We ran GGA-PBEsol on Al3As2Sb (I-4m2) and found that its c13 is 49.11 GPa, its c33 is 95.31 GPa, its c44 is 44.60 GPa, its Voigt-Reuss-Hill Poisson ratio ν_VRH is 0.272, its theoretical Vickers hardness (Hv, empirical model) is 5.271 GPa and its aggregate compressional wave velocity VP is 5.339 km/s.
We ran PBE+U on Rb2Fe2Zn4O7 (P42/mnm) and found that its formation enthalpy is -1.63 eV per atom.
When orthorhombic PtNi2 (Cmcm, #63) is calculated with DFT-LDA, the average volume per atom is 11.8 Å3/atom.
We ran vdW-DF-cx on orthorhombic Ni2GaAs (Pmc21, #26) and found that its calculated E_gap is 0.00 eV.
When cubic titanium nitride fluoride (F-43m, #216) is calculated with GGA-PBEsol, the average volume per atom is 9.7 Å3/atom.
We ran GGA-PBEsol on tetragonal perovskite lead titanate and found that its static k value is 77.7. In experiments on it, the static permittivity is 200 (ceramic, approximate).
When hexagonal KAs4O6I (P6/mmm, #191) (+0.5% equibiaxial strain in (0001)) is calculated with SCAN, the reciprocal of the direction-averaged inverse hole effective mass is 1.113 m_0.
When monoclinic Sc4In2GaAlN8 (Cm, #8) is calculated with GGA-PBEsol, the minimum first-shell distance around N is 2.096 angstrom and the longest N–neighbour distance in the first coordination sphere is 2.341 angstrom.
We ran GGA-PBEsol on Pb2AlSbO6 (P4/mmm) (remark: without LO-TO splitting) and found that its maximum zone-center phonon frequency (no LO-TO splitting) is 769 cm⁻¹.
When rhombohedral CdZn4S4Se (R3m, #160) is calculated with MACE-MPA-0 (machine-learned potential), the minimum optical phonon frequency ω_min at the Γ point (imaginary modes negative) is 34.61 cm⁻¹.
We ran GGA-PBEsol on tetragonal scandium arsenate (I-4, #82) (with the lattice vectors of ScPO4) and found that its mean nearest-neighbour distance is 1.740 angstrom.
When rhombohedral AlGaZnO4 (R3m, #160) is calculated with PET-MAD-S 1.6+D3(BJ) (machine-learned potential) (remark: without LO-TO splitting), the maximum zone-center phonon frequency (no LO-TO splitting) is 759 cm⁻¹.
We ran DFT-LDA on 2H-SnS2 (P-3m1) (+1.6% biaxial strain in the (0001) plane) and found that its reciprocal of the direction-averaged inverse hole effective mass is 0.368 m_0, its energy difference ΔE with respect to the unstrained lattice is 4.477 meV/atom and its half-trace of the in-plane stress tensor (compression negative) is 2.058 GPa.
We ran GGA-PBEsol on tetragonal SnPbTi2O6 (P4mm, #99) and found that its reciprocal of the direction-averaged inverse hole effective mass is 0.567 m_0.
When a 2D form of Y2C2IBr (εxx = +2%, other strain components zero, x ∥ shortest lattice vector) is calculated with CHGNet 0.3.0 (machine-learned potential), the energy difference ΔE with respect to the unstrained lattice is 0.644 meV/atom and the σ2D (uniaxial, tensile positive) is 0.441 N/m.
We ran DFT-LDA on orthorhombic TaSi (Cmmm, #65) and found that its minimum optical phonon frequency ω_min at the Γ point (imaginary modes negative) is -96.72 cm⁻¹.
When L12 MgAg3 (Pm-3m) (+1.5% biaxial strain in the (001) plane, other dimensions held) is calculated with WC, the mean density of states in a window of roughly ±0.2 eV centred on EF is 0.289 states/eV per atom and the average Fermi velocity is 12.50 10⁵ m/s.
When trigonal WTiSSe3 (P3m1, #156) (ε_biax = +3% in the (0001) plane, all other strains zero) is calculated with r²SCAN+rVV10, the mean density of states in a window of roughly ±0.2 eV centred on EF is 0.175 states/eV per atom.
When K3CuCr2O8 (P-3m1) (on the lattice of K3NaCr2O8) is calculated with GGA-PBE (remark: doubtful), the reciprocal of the direction-averaged inverse hole effective mass is 7.779 m_0.
We ran GGA-PBE on Hf2RuVO8 (Cmm2) (remark: doubtful: the average over energy may be far from the value at the Fermi level itself, and can even change the other way) and found that its mean density of states in a window of roughly ±0.4 eV centred on EF is 0.355 states/eV per atom and its degree of spin polarisation around EF is -50.32 %.
We ran vdW-DF-cx on L21 Co2FeAl (uniaxial ε_[001] = +1.5%, ε⊥ = 0) (remark: doubtful) and found that its mean density of states in a window of roughly ±0.2 eV centred on EF is 0.276 states/eV per atom and its degree of spin polarisation around EF is 61.42 %.
When InGaN2 (P-4m2) (-3% biaxial strain in the (001) plane, other dimensions held) is calculated with HSE06@PBE, the calculated smallest direct gap is 1.428 eV. In the lab, In0.5Ga0.5N (alloy, wurtzite, P63mc) shows a band gap of 1.75 eV (film, 295 K, optical absorption).
We ran r²SCAN+rVV10 on Pb2Si4CGe5 (P3m1) (at 1.5 GPa) and found that its mean density of states in a window of roughly ±0.4 eV centred on EF is 0.308 states/eV per atom.
When SbBO3 (P21/m) is calculated with GGA-PBE, the density is 4.074 g cm⁻³, the mean nearest-neighbour distance is 1.505 angstrom, the lattice constant a is 4.569 angstrom, the length of lattice vector b is 5.158 angstrom, the unit cell dimension c is 6.647 angstrom and the conventional-cell β is 110.0 °.
We ran rev-vdW-DF2 on trigonal TaMoS3Te (P3m1, #156) and found that its average volume per atom is 20.7 Å3/atom.
We ran GGA-PBEsol on wurtzite aluminum arsenide (P63mc, #186) (ε_[11-20] = -1.2%, uniaxial) and found that its avg. transverse strain εT is 0.302 %.
When monoclinic ordered WS1.25Te0.75 (Pm, #6) (at 3 gigapascals) is calculated with PBE+D3(BJ), the lattice constant a is 5.601 angstrom, the length of lattice vector b is 3.244 angstrom, the unit cell dimension c is 12.52 angstrom, the density is 9.333 g cm⁻³, the mean nearest-neighbour distance is 2.479 angstrom and the minimum first-shell distance around W is 2.385 angstrom.
When monoclinic Pd3Ni5Si8 (Cm, #8) (ε_[001] = -1.5%, uniaxial) is calculated with GGA-PBE, the mean density of states in a window of roughly ±0.4 eV centred on EF is 0.288 states/eV per atom, the energy difference ΔE with respect to the unstrained lattice is 1.592 meV/atom and the uniaxial stress σ (positive in tension) is -2.634 GPa.
When tetragonal AuCuFe2Bi2 (P-4m2, #115) is calculated with MACE-MPA-0 (machine-learned potential) (remark: doubtful: it relaxed to a cell whose proportions differ from the given one's by over 8%), the minimum optical phonon frequency ω_min at the Γ point (imaginary modes negative) is 57.15 cm⁻¹.
We ran PET-OMat-S (machine-learned potential) on As3N5 (Imm2) and found that its average volume per atom is 11.8 Å3/atom.
We ran GGA-PBE on PrCoP4 (Pbam) and found that its formation enthalpy is -0.49 eV per atom.
When rhombohedral bismuth ferrite is calculated with LDA+U, the max. atomic spin moment ms is 4.219 μ_B. Measurements on BiFeO3 (R3c) find an ordered moment of 3.9 μB (for Fe, give or take 0.2, including the spin that spreads onto neighbouring oxygen, at 5 K, by inelastic neutron scattering, on a single crystal).